ordered In0.5Ga0.5As0.5Sb0.5 [Cm]; GGA-PBEsol; cell volume per atom 28 Å^3/atom
W2Mo4NbCrC8 [Cm]; r²SCAN; cell volume per atom 10 Å^3/atom
kesterite copper zinc silicon sulfide [I-4]; PET-OMAD-S (machine-learned potential); cell volume per atom 18 Å^3/atom [experimental value: Cu2ZnSiS4 (Pmn21): volume = 18.26 Å³/atom (296 K, diffraction)]
ordered Ba1.5Sr1.5TaN3 [Pm]; r²SCAN; cell volume per atom 22 Å^3/atom